First-principles data

Q: What does PET-OMAD-S (machine-learned potential) give for orthorhombic ordered Ba₀.₅Ca₀.₅AuSi (space group Pmm2, #25) (remark: without LO-TO splitting)?
A: The ω_max(Γ) is 349 cm⁻¹.

Task: estimate the SevenNet-0 (machine-learned potential) result for orthorhombic La₂BiAl₃O₉ (space group Cmmm, #65) (remark: without LO-TO splitting).
Answer: ω_max(Γ) 733 cm⁻¹

Q: What does GGA-PBE give for tetragonal BaTiO₃ (+1% uniaxial strain along [001], other dimensions held) (remark: without LO-TO splitting)?
A: The ω_max(Γ) is 571 cm⁻¹.
In the lab, unstrained BaTiO3 (P4mm) shows a highest zone-centre phonon of 515 cm⁻¹ (single crystal, Raman).

Task: estimate the GGA-PBEsol result for wurtzite MgTe (+1.2% biaxial strain in the (0001) plane) (remark: without LO-TO splitting).
Answer: ω_max(Γ) 254 cm⁻¹

Task: estimate the PET-OMAD-S (machine-learned potential) result for rhombohedral Y₂Sc₂AlN₅ (space group R3m, #160) (remark: without LO-TO splitting).
Answer: ω_max(Γ) 648 cm⁻¹

Task: estimate the vdW-DF-cx result for trigonal LaYO₃ (space group P3m1, #156) (remark: without LO-TO splitting).
Answer: ω_max(Γ) 496 cm⁻¹

Q: What does PET-MAD-S 1.6 (machine-learned potential) give for Y2GaPb2As (space group Amm2) (remark: without LO-TO splitting)?
A: The ω_max(Γ) is 175 cm⁻¹.

Task: estimate the DFT-LDA result for 1T-PtSe₂ (+3% biaxial strain in the (0001) plane) (remark: without LO-TO splitting).
Answer: ω_max(Γ) 216 cm⁻¹